Calculated properties

cubic double perovskite barium zinc tungstate
functional: HSE06+D3
remark: of the electrons alone, at long wavelengths
refr. index: 2.07
birefringence Δn: 0.000

Na₇Co₂O₆ in C2/c
functional: DFT (LDA)
formation energy from the elements: -1.40 eV per atom

K₂EuSiSe₅ in P2₁/c
functional: DFT-HSE06
magnetization M: 0.78 μB per atom

α-As2Te3 in C2/m
functional: r2SCANh
formation energy from the elements: 0.01 eV per atom
measured: formation enthalpy = -9 kcal/mol (298 K)

tungsten(IV) chloride in C2/m
functional: revPBE
volume: 38.8 Å^3/atom

pyrite-type platinum diantimonide
functional: AM05
elastic stiffness coefficient c33: 239 GPa
elastic stiffness coefficient c44: 49.9 GPa
elastic stiffness coefficient c66: 49.9 GPa
measured: C44 = 59 GPa (pyrite, single crystal, 298 K, ultrasonic pulse-echo)

niobium iron antimonide in F-43m
functional: DFT-PBEsol
bulk modulus: 183 GPa

NiO in Fm-3m
functional: DFT-PBE
high-frequency dielectric constant ε∞: 16.9
measured: electronic permittivity = 5.7 (experimental column of Table I)